Formula & Symmetry & observed & Theory & Result \\
\hline
La6CmO12 & R-3 & - & HSE06 & theoretical least direct gap 1.81 eV; theoretical band gap with spin-orbit coupling 1.83 eV \\
triclinic PbMnNpO5 & P-1 & - & HSE06 & theoretical least direct gap 2.54 eV \\
tetragonal RuBi4Cl2 & I4/m & - & HSE06 & theoretical least direct gap 1.14 eV; theoretical band gap with spin-orbit coupling 0.97 eV; theoretical least direct gap with spin-orbit coupling 1.03 eV \\
cubic Ba2LuRuO6 & Fm-3m & - & HSE06 & theoretical least direct gap 2.31 eV \\
monoclinic Cs2TcBr4Cl2 & C2/m & - & r²SCAN+rVV10 & theoretical least direct gap 1.98 eV \\
monoclinic FeNpO4 & P21/c & - & r²SCAN+U & theoretical least direct gap 0.71 eV; theoretical band gap with spin-orbit coupling 0.50 eV \\
AlVO3 & P1 & - & r²SCAN+U & theoretical least direct gap 0.71 eV \\
orthorhombic CaYNb2O7 & Imma & - & HSE06 & theoretical least direct gap 1.29 eV \\
cubic Fr2KGdI6 & Fm-3m & - & HSE06 & theoretical least direct gap 4.12 eV; theoretical band gap with spin-orbit coupling 3.78 eV \\
triclinic CaTiS3 (calcium titanium sulfide) & P1 & - & r²SCAN & theoretical least direct gap 1.19 eV \\
tetragonal Ag(BF4)Cl & P4/nmm & - & HSE06 & theoretical least direct gap 1.53 eV \\
Li3TaO4 & C2/m & Li3TaO4 (alloy, Fm-3m): smallest direct gap 4.95 eV (diffuse reflectance), band gap 4.65 eV & HSE06 & theoretical least direct gap 4.28 eV; theoretical band gap with spin-orbit coupling 4.21 eV; theoretical least direct gap with spin-orbit coupling 4.28 eV \\